First-principles data

Compound & Symmetry & System & observed & Method & Remark & Calculated E$_{g}$ (direct) [eV] \\
\hline
Ag$_{3}$CsO$_{2}$ & P-3m1, no. 164 & +0.8% biaxial strain in the (0001) plane & - & HSE06@PBE & - & 2.652 \\
AlB3N4 & Imm2 & at 8 GPa & - & HSE06@PBE & - & 3.602 \\
TeZn & P6$_{3}$mc, no. 186 & started as P63mc (form 1) & TeZn (F-43m): band gap 2.28 eV (298 K) & HSEsol & - & 2.141 \\
CGa$_{2}$S & P3m1, no. 156 & +1% biaxial strain in the (0001) plane & - & PBE+D3 & - & 0.953 \\
MgO$_{6}$Zn$_{5}$ & P3m1, no. 156 & +3% biaxial strain in the (10-10) plane & - & HSE06@PBE & - & 2.608 \\
norsethite BaC$_{2}$MgO$_{6}$ & R-3m, no. 166 & started as R-3m & - & HSE06@PBE & - & 6.258 \\
AlIn$_{4}$P$_{5}$ & R3m, no. 160 & - & Al0.2In0.8P (P63mc): band gap 1.8 eV (nanostructure, 300 K, broad cathodoluminescence peak assigned to the shell) & PBEsol & - & 0.891 \\
Mo$_{2}$SSe$_{3}$ & - & freestanding sheet, -1.5% biaxial strain in its plane & - & PBE0@PBE & - & 2.837 \\
wurtzite CdSe & - & - & band gap 1.73 eV (wurtzite, at Γ) & HSE06 & - & 1.629 \\
Al$_{4}$As$_{2}$PSb & Cm, no. 8 & - & - & r2SCAN & - & 1.343 \\
O$_{6}$Pb$_{2}$SnTi & Pmm2, no. 25 & at 2 GPa & - & HSEsol & - & 3.459 \\
GeHf$_{5}$N$_{8}$ & I-4, no. 82 & -2.25% biaxial strain in the (001) plane & - & HSE06@PBE & - & 3.036 \\
AsGa$_{2}$InP$_{2}$ & P3m1, no. 156 & - & - & HSE06 & - & 1.077 \\
InB6N7 & Fmm2 & - & - & PBE+D3(BJ) & - & 3.392 \\
O$_{8}$Sn$_{7}$Zn & Cm, no. 8 & - & - & HSE06@PBE & - & 1.309 \\
P$_{4}$TlY$_{3}$Zn & P-43m, no. 215 & at 1 GPa & - & BLYP & - & 1.861 \\
Hg$_{2}$MgSTe$_{2}$ & Imm2, no. 44 & +2% uniaxial strain along [100] & - & PBEsol & doubtful: the gap is so narrow that the bands may be crossed or inverted & 0.029 \\
GaAlSb2 & P3m1 & +1.5% uniaxial strain along [11-20], other dimensions held & - & PBE0@PBE & - & 1.427 \\
F6 In1 K1 Rb2 & Fm$\bar{3}$m & - & - & HSEsol & - & 7.659 \\
c-BP & - & -4.5% uniaxial strain along [111], other dimensions held & BP (F-43m): smallest direct gap 4.25 eV (film, photo- and electroreflectance) & GFN1-xTB (tight binding) & - & 2.766 \\
AlAs$_{2}$Ga$_{2}$P & P3m1, no. 156 & +1% biaxial strain in the (0001) plane, other dimensions held & - & GW (G0W0@PBE) & - & 1.309 \\
BaPCl & Cc & -1% biaxial strain in the (001) plane & - & PBEsol & - & 0.713 \\
AgCuO & Cmcm, no. 63 & - & - & GW (G0W0@PBE) & - & 1.657 \\
4H-CSi & - & - & CSi (3C, F-43m): smallest direct gap 5.8 eV (X5v-X1c critical point transition, assigned with band calculation, reflectivity) & GW (G0W0@PBEsol) & - & 4.267 \\
O$_{6}$PbSr$_{2}$Zr & P4/mmm, no. 123 & - & - & HSE06@PBE & - & 2.794 \\
β-N$_{4}$Si$_{3}$ & - & +2.25% shear strain between [0001] and [11-20] & unstrained N4Si3 (c (cubic), Fd-3m): band gap 4.8 eV & HSE06@PBE & - & 5.963 \\
W2S3Te & Pmc21 & -2.4% uniaxial strain along [100] & - & PBE+D3(BJ) & - & 1.157 \\
HfO$_{8}$Si$_{2}$Sn & C2, no. 5 & - & - & WC & - & 3.401 \\
AlAs$_{3}$GaIn$_{2}$Sb & Pmm2, no. 25 & +1% uniaxial strain along [010] & - & GW (G0W0@PBE) & - & 0.680 \\
CaMgOS & R3m, no. 160 & at 7.5 GPa & - & PBE & - & 2.426 \\
Ag$_{3}$Bi$_{2}$S$_{6}$Sb & P-3m1, no. 164 & - & - & HSE06+D3(BJ) & doubtful & 1.446 \\
Al$_{2}$AsGa$_{2}$P$_{3}$ & Amm2, no. 38 & +5.4% shear strain between [001] and [010] & - & PBEsol+D3(BJ) & - & 1.158 \\